Computed values

Neutral antisite ruthenium on the hafnium sublattice (RuHf) in SrHfRu₂Si₂ in P4mm (24-site supercell) was studied in revPBE, where its D(E) averaged from about 0.4 eV below to about 0.4 eV above EF equals 0.639 states/eV per atom.
Within rVV10, a neutral Te vacancy (next to 3 Ge and 3 Sb) in Ge2SbAlTe5 in P3m1 (36-atom cell) is found to have a computed largest energy gap near the Fermi level of 0.266 eV and a computed HOMO-LUMO energy gap ΔEHL of 0.000 eV.
Within vdW-DF-cx, a freestanding sheet of CrSeTe in P3m1 (1 ML) is found to have a magnetization M of 0.79 Bohr magnetons per atom.
Within r²SCAN, the (110) FeCo₃B₂ surface in Fmm2 (3.6 Å thick layer) is found to have an electron work function of 4.30 eV.
Neutral antisite nickel on the iridium sublattice (NiIr) in Ni₃IrGe₂Si₂ in I4mm (vs. pure elements, 32 atoms/cell) was studied in GGA-PBE, where its defect formation enthalpy ΔHf equals 0.17 eV.
Nitrogen at the oxygen position (NO) (site 3 of 3) in ordered Ba₀.₅Sr₀.₅NbO₃ in P4/mmm (dopant: N, 16.7%) was studied in GGA-PBEsol, where its unit-cell edge length a equals 4.045 Å, its c equals 8.096 Å, its ⟨dNN⟩ (dopant site, 2-fold coordination) equals 1.999 Å and its change in cell volume per atom equals 0.153 %.
the (111) TiGa₃ surface in Pm3̄m (6.8 Å thick layer) was studied in GGA-PBEsol, where its electron work function equals 4.52 eV.
ordered W₀.₅Mo₀.₅SSe in Cm was studied in PBE+D3(BJ), where its average spacing between neighboring layers equals 6.217 Å.
Within r²SCAN, ordered NiGe₀.₅Si₀.₅ in P2₁ is found to have an atomic volume of 12.0 Å³ per atom.
Within HSE03, TiO2 in Pnma is found to have a computed band gap Eg of 4.19 eV. Experiment gives TiO2 (phase not stated) a band gap of 3.2 eV.
Within GGA-PBE, platinum at the nickel position (PtNi) (3-fold site) in Fe₃Ni₂₀B₆ in Fm3̄m (1 of 20 replaced) is found to have a unit-cell edge length a of 10.55 Å, a ⟨dNN⟩ (dopant site, 3-fold coordination) of 2.183 Å and a change in cell volume per atom of 2.121 %.
Within GGA-PBEsol, Zr2Co2BiSb in P-4m2 is found to have a ρ of 9.319 g/cm³, an average distance from each atom to its closest neighbor of 2.626 Å, an average distance from Bi to its 4 nearest neighbors of 2.656 Å and an average distance from Sb to its 4 nearest neighbors of 2.611 Å.
the (110) SrCaSbI surface in P4/mmm (13.2 Å thick layer) was studied in PBE+D4, where its E_vac − E_CBM equals 3.17 eV.
Within GGA-PBE, a freestanding sheet of PtSe₂ is found to have an E_vac − E_CBM of 4.34 eV.
Within GGA-PBEsol, zinc-blende CdS in F4̄3m is found to have an atomic volume of 24.6 Å³ per atom. Experiment gives it a volume of 24.81 Å³/atom (diffraction).
Bismuth at the tin position (BiSn) in CdSnS₃ in R32 (1 of 6 replaced) was studied in GGA-PBE (remark: doubtful: it includes the strain energy of another functional's geometry), where its substitution energy E_sub equals 0.86 eV.
Within r²SCAN, La₂CoIn₈ in P4/mmm is found to have a D(E) averaged from about 0.4 eV below to about 0.4 eV above EF of 0.448 states/eV per atom.
Neutral interstitial palladium (Pdᵢ) in half-Heusler ZrPdSn (vs. pure elements, 24 atoms/cell) was studied in GGA-PBE, where its defect formation enthalpy ΔHf equals 0.10 eV.
Within PET-OMat-S (machine-learned potential), a neutral In-on-Ga antisite (site 2 of 2) in InGa2AlO6 in R3 (40-atom cell, from the pure elements) is found to have a defect formation enthalpy ΔHf of 1.01 eV.
ordered SnGe₀.₅Si₁.₅N₄ in Pm was studied in PW91, where its atomic volume equals 12.7 Å³ per atom.
Within LDA, the (112̄0) CdHg₂SeTe₂ surface in P3m1 (9.2 Å thick layer) is found to have a computed minimum direct band gap of 0.890 eV.
The (100) surface of AuCuSn2 in Pnnm (10.5 Å film) was studied in GGA-PBEsol, where its electron work function equals 4.55 eV.
Within GGA-PBEsol, GeBiSbTe₄ in C2/m is found to have a D(E) averaged from about 0.4 eV below to about 0.4 eV above EF of 0.440 states/eV per atom.
A neutral K vacancy in perovskite KMgF3 in Pm-3m (40-atom cell, from the pure elements) was studied in AM05 (remark: doubtful: it includes the strain energy of another functional's geometry), where its defect formation enthalpy ΔHf equals 6.67 eV.
Ge4Si3C in Pm was studied in GGA-PBE, where its D(E) averaged from about 0.4 eV below to about 0.4 eV above EF equals 0.162 states/eV per atom.
Within r²SCAN, zinc at the silicon position (ZnSi) (site 5 of 5) in Co₃Ni₂Si₁₀ in C2/m (1 of 30 replaced) is found to have a D(E) averaged from about 0.4 eV below to about 0.4 eV above EF of 0.229 states/eV per atom.
Within SevenNet-l3i5 (machine-learned potential), LiBO2 in P21/c is found to have an E_f of -2.39 eV per atom. When it is measured, the formation enthalpy is -246.7 kcal/mol (298 K).
Within HSE06@PBE, a freestanding sheet of SnSSe in C2/m (2-layer stack) is found to have a computed band gap Eg of 1.48 eV. In experiments on SnSSe (alloy, P-3m1), the band gap is 1.59 eV (nanostructure, diffuse reflectance).
the (0001) β-Si₃N₄ surface in P6₃/m (7.3 Å thick layer) was studied in r²SCAN, where its computed band gap Eg equals 2.32 eV. Experiment gives bulk Si3N4 (amorphous) a band gap of 5.0 eV (stoichiometric).
The (100) surface of HfNiSi2 in Pmn21 (3.9 Å film) was studied in GGA-PBE, where its D(E) averaged from about 0.2 eV below to about 0.2 eV above EF equals 0.432 states/eV per atom.
Within PET-OMat-S (machine-learned potential), the (010) Al₃AsSb₂ surface in Imm2 (6.4 Å thick layer) is found to have an E_surf of 0.57 J m-2.
Within r²SCAN, PdPb2 in I4/mcm is found to have a D(E) averaged from about 0.4 eV below to about 0.4 eV above EF of 0.455 states/eV per atom.